Simulation summary

Formula & Symmetry & System & Functional & Result & observed \\
\hline
In3As2Sb & I-4m2 & - & PET-MAD-S 1.6 (machine-learned potential) & elastic stiffness coefficient c44 31.94 GPa; ν_VRH 0.302; empirical-model Hv 3.520 GPa; longitudinal acoustic velocity (polycrystalline average) 3.831 km/s; transverse wave speed cT in a polycrystalline solid 2.042 km/s; Debye temperature from elastic wave velocities 217.4 K & - \\
YScLa2O6 & P-3m1 & - & MACE-MPA-0 (machine-learned potential) & elastic stiffness coefficient c44 34.76 GPa; ν_VRH 0.407 & - \\
WSiC2 & R3m & - & PET-OMAD-S (machine-learned potential) & elastic stiffness coefficient c44 63.02 GPa & - \\
MgAg & Pm-3m & on the lattice of YAg & GGA-PBEsol & elastic stiffness coefficient c44 20.83 GPa; ν_VRH 0.180; longitudinal acoustic velocity (polycrystalline average) 2.533 km/s; Debye temperature from elastic wave velocities 182.5 K & - \\
face-centered cubic Cu & - & - & GGA-PBE & elastic stiffness coefficient c44 78.04 GPa; ν_VRH 0.338; longitudinal acoustic velocity (polycrystalline average) 4.840 km/s; transverse wave speed cT in a polycrystalline solid 2.393 km/s; Debye temperature from elastic wave velocities 349.4 K & C44 = 75.3 GPa (fcc), Poisson's ratio = 0.34 (fcc, 298 K), longitudinal speed of sound = 4.7 km/s (polycrystal, 293 K), transverse speed of sound = 2270 m/s (298 K, rolled), Debye temperature = 330 K (single crystal, from elastic constants, from literature single-crystal elastic constants) \\
TaNbP2 & R-3m & - & MACE-MPA-0 (machine-learned potential) & elastic stiffness coefficient c44 152.0 GPa; ν_VRH 0.289; longitudinal acoustic velocity (polycrystalline average) 5.543 km/s; transverse wave speed cT in a polycrystalline solid 3.019 km/s; Debye temperature from elastic wave velocities 406.3 K & - \\
rock-salt NbC & Fm-3m & - & WC & elastic stiffness coefficient c44 171.8 GPa; ν_VRH 0.228; longitudinal acoustic velocity (polycrystalline average) 8.737 km/s; transverse wave speed cT in a polycrystalline solid 5.187 km/s; Debye temperature from elastic wave velocities 766.9 K & C44 = 150 GPa (rock salt, single crystal), Poisson's ratio = 0.21 (fcc), Debye temperature = 790 K (calorimetric, T³ term of the low-temperature heat capacity) \\
antiperovskite MgCo3C & Pm-3m & - & GGA-PBEsol & elastic stiffness coefficient c44 102.7 GPa; max. atomic spin moment ms 0.371 μB; ν_VRH 0.260; longitudinal acoustic velocity (polycrystalline average) 7.518 km/s; transverse wave speed cT in a polycrystalline solid 4.285 km/s; Debye temperature from elastic wave velocities 650.2 K & - \\
MgZnSi2O6 & R3 & - & SevenNet-l3i5 (machine-learned potential) & elastic stiffness coefficient c44 58.38 GPa; ν_VRH 0.288; longitudinal acoustic velocity (polycrystalline average) 8.390 km/s; transverse wave speed cT in a polycrystalline solid 4.575 km/s; Debye temperature from elastic wave velocities 725.4 K & - \\
wurtzite ZnTe & - & - & LDA & elastic stiffness coefficient c44 21.50 GPa; ν_VRH 0.296; longitudinal acoustic velocity (polycrystalline average) 3.897 km/s; transverse wave speed cT in a polycrystalline solid 2.096 km/s; Debye temperature from elastic wave velocities 233.1 K & ZnTe (F-43m): Poisson's ratio = 0.3 (isotropic average of measured elastic constants), longitudinal speed of sound = 3.8 km/s (298 K); ZnTe (cubic, F-43m): Debye temperature = 225 K (single crystal) \\
alpha-Sr3P2O8 & - & - & PET-MAD-S 1.6 (machine-learned potential) & elastic stiffness coefficient c44 45.43 GPa; ν_VRH 0.289; longitudinal acoustic velocity (polycrystalline average) 5.961 km/s; transverse wave speed cT in a polycrystalline solid 3.247 km/s; Debye temperature from elastic wave velocities 461.4 K & - \\
wurtzite AlP & P63mc & - & PET-MAD-S 1.6 (machine-learned potential) & elastic stiffness coefficient c44 39.79 GPa; ν_VRH 0.253; empirical-model Hv 7.289 GPa; longitudinal acoustic velocity (polycrystalline average) 7.908 km/s; transverse wave speed cT in a polycrystalline solid 4.545 km/s; Debye temperature from elastic wave velocities 548.3 K & AlP (F-43m): Debye temperature = 687 K (300 K); AlP (zincblende, F-43m): Vickers hardness = 9.4 GPa \\
SrMgS2 & R-3m & - & PET-MAD-S 1.6 (machine-learned potential) & elastic stiffness coefficient c44 43.10 GPa & - \\
InAl2As3 & P3m1 & in the unit cell of InAl2Sb3 & GGA-PBEsol & elastic stiffness coefficient c44 24.13 GPa; ν_VRH 0.020; longitudinal acoustic velocity (polycrystalline average) 3.843 km/s; transverse wave speed cT in a polycrystalline solid 2.690 km/s; Debye temperature from elastic wave velocities 276.8 K & - \\
RuRhGa2 & Fm-3m & - & LDA & elastic stiffness coefficient c44 106.9 GPa; ν_VRH 0.300; longitudinal acoustic velocity (polycrystalline average) 5.849 km/s; transverse wave speed cT in a polycrystalline solid 3.126 km/s; Debye temperature from elastic wave velocities 440.4 K & - \\
CuCoSeTe & R3m & - & PET-OMat-S (machine-learned potential) & elastic stiffness coefficient c44 18.90 GPa; ν_VRH 0.388; longitudinal acoustic velocity (polycrystalline average) 3.786 km/s; transverse wave speed cT in a polycrystalline solid 1.618 km/s; Debye temperature from elastic wave velocities 208.7 K & - \\
Ni3InBi & P-6m2 & - & MACE-MPA-0 (machine-learned potential) & elastic stiffness coefficient c44 36.33 GPa; ν_VRH 0.327; longitudinal acoustic velocity (polycrystalline average) 3.915 km/s; transverse wave speed cT in a polycrystalline solid 1.985 km/s; Debye temperature from elastic wave velocities 258.4 K & - \\
rock-salt LaS & - & - & GGA-PBE & elastic stiffness coefficient c44 23.98 GPa; ν_VRH 0.283; longitudinal acoustic velocity (polycrystalline average) 4.914 km/s; transverse wave speed cT in a polycrystalline solid 2.705 km/s; Debye temperature from elastic wave velocities 305.0 K & Debye temperature = 276 K (calorimetric, low-temperature specific heat) \\
Mg3Hg4S2Se5 & R3m & - & PET-OMAD-S (machine-learned potential) & elastic stiffness coefficient c44 11.60 GPa & - \\
CdHgSe2 & P-4m2 & - & PET-MAD-S 1.6 (machine-learned potential) & elastic stiffness coefficient c44 20.65 GPa; ν_VRH 0.367; longitudinal acoustic velocity (polycrystalline average) 3.129 km/s; transverse wave speed cT in a polycrystalline solid 1.434 km/s; Debye temperature from elastic wave velocities 156.0 K & - \\
ZrGe & Fm-3m & - & GGA-PBEsol & elastic stiffness coefficient c44 25.66 GPa & - \\
AlGa2N3 & P-3m1 & - & MACE-MPA-0 (machine-learned potential) & elastic stiffness coefficient c44 105.9 GPa; ν_VRH 0.255; longitudinal acoustic velocity (polycrystalline average) 7.870 km/s; transverse wave speed cT in a polycrystalline solid 4.513 km/s; Debye temperature from elastic wave velocities 710.6 K & - \\
HfVN2 & P-6m2 & - & SevenNet-0 (machine-learned potential) & elastic stiffness coefficient c44 60.14 GPa; ν_VRH 0.350; longitudinal acoustic velocity (polycrystalline average) 5.934 km/s; transverse wave speed cT in a polycrystalline solid 2.849 km/s; Debye temperature from elastic wave velocities 439.0 K & - \\
RuCoNiSi6 & P3m1 & - & PET-OMat-S (machine-learned potential) & elastic stiffness coefficient c44 47.65 GPa & - \\